1. tetragonal CsRbCaCl4 (space group I4mm), biaxial ε∥ = +2.4%, (001) plane: DFT (r2SCAN) mean electronic relative permittivity 2.369, long-wavelength refractive index (mean over directions) 1.539, birefringence (extraordinary less ordinary index) 0.005
2. LaAlIn2O6 (space group R-3): SevenNet-l3i5 (machine-learned potential) lowest optical phonon at the zone centre (negative if imaginary) 97.01 cm⁻¹
3. Be2Sn2PAs3 (space group C2), -1.5% biaxial strain in the (001) plane: PET-OMAD-S (machine-learned potential) lowest optical phonon at the zone centre (negative if imaginary) 76.76 cm⁻¹
4. monoclinic Y4TeSe3At4 (space group Cm): SCAN+rVV10 energy of formation -1.74 eV/atom
5. monoclinic SrNb2O6 (space group C2/m): DFT (r2SCAN) volume 14.7 Å³/atom; vs experimental value: SrNb2O6 (P21/c): volume 13.18 Å³/atom (diffraction)
6. tetragonal LuScCu2O2Se2 (space group P4mm): MACE-MPA-0 (machine-learned potential) lowest optical phonon at the zone centre (negative if imaginary) 16.95 cm⁻¹
7. orthorhombic K2NaI2Br (space group Immm): DFT (PBEsol) calculated smallest direct gap 3.822 eV
8. A15 V3Ga: HSE12s density of states within about 0.2 eV of the Fermi level 1.262 states/eV per atom
9. rhombohedral Ti2Hf5C7 (space group R3m): TASK calculated band gap 1.27 eV
10. CuFeSb (space group P4/nmm): PET-OMat-S (machine-learned potential) volume 16.0 Å³/atom
11. KAuCl2 (space group C2/m): AM05 mean electronic relative permittivity 2.399, long-wavelength refractive index (mean over directions) 1.549
12. rhombohedral SrTaN2 (space group R-3m), constrained to the CaTaN2 lattice: DFT (PBEsol) resistivity times mean free path, ρλ (in the basal plane) 9.973 10⁻¹⁶ Ω m², resistivity times mean free path, ρλ (along c) 13.56 10⁻¹⁶ Ω m²